RuNbO₄ (Cmmm) | DFT (PBEsol) | atomic volume: 11.0 Å³/atom
VTaO₄ (I4̄m2), (110) plane strained biaxially by -2% | DFT (PBEsol) | atomic volume: 11.8 Å³/atom
W3MoS2Se6 (P3m1), -1.2% uniaxial strain along [11-20] | PBE+D3(BJ) | atomic volume: 19.0 Å³/atom
galena (lead monosulfide) (Fm3̄m) | PET-MAD-S 1.6 (machine-learned potential) | atomic volume: 26.8 Å³/atom; vs lab value: volume = 25.98 Å³/atom (200 K, diffraction)
ordered Ga₀.₂₅Al₀.₇₅P₀.₅As₀.₅ (P3m1) | r2SCAN+D3(BJ) | atomic volume: 21.5 Å³/atom
Hf₅Al₂C₃ (R3̄m) | SevenNet-0 (machine-learned potential) | atomic volume: 16.1 Å³/atom
HfPtSi (F4̄3m), (110) plane strained biaxially by +2% | DFT (PBE) | atomic volume: 19.3 Å³/atom; vs lab value: unstrained HfPtSi (Pnma): volume = 15.91 Å³/atom (diffraction)
A15 trichromium silicide | DFT (PBEsol) | atomic volume: 11.1 Å³/atom; vs lab value: volume = 11.81 Å³/atom (diffraction)